| compound | symmetry | system | theory | remark | result | observed |
|---|---|---|---|---|---|---|
| TaCoNi | Cmcm | - | MACE-MPA-0 (machine-learned potential) | - | bulk modulus 248 GPa | - |
| SnPbGe6Se6Te2 | Pm | - | MACE-MPA-0 (machine-learned potential) | - | volume 28 Å³/atom | - |
| In2PSb | P-4m2 | - | DFT-LDA | - | lowest optical phonon at the zone centre (negative if imaginary) 32.21 cm⁻¹ | - |
| H2Mg2O3 | P-3m1 | - | GW (G0W0 from r2SCAN) | - | calculated band gap 6.9 eV | - |
| Hf3TiC2S2 | P-3m1 | +1.2% biaxial strain in the (0001) plane | r²SCAN | doubtful: the average over energy may be far from the value at the Fermi level itself, and can even change the other way | density of states within about 0.4 eV of the Fermi level 0.227 states/eV per atom | - |
| cinnabar CdTe | P3121 | +4.5% shear strain between [11-20] and [1-100] | B3PW91 | doubtful | calculated smallest direct gap 1.324 eV | unstrained CdTe (F-43m): band gap = 1.44 eV (298 K) |
| CoPt3 | P4/nmm | lattice fixed to that of CoMn3 | GGA-PBEsol | doubtful | largest spin moment on one atom 0.855 μB | unstrained CoPt3 (Pm-3m): ordered moment = 1.64 μB (for Co, polarized neutron diffraction) |
| Rb2Sb2TeSe3 | P1 | - | GGA-PBEsol | - | formation energy -0.6 eV/atom | - |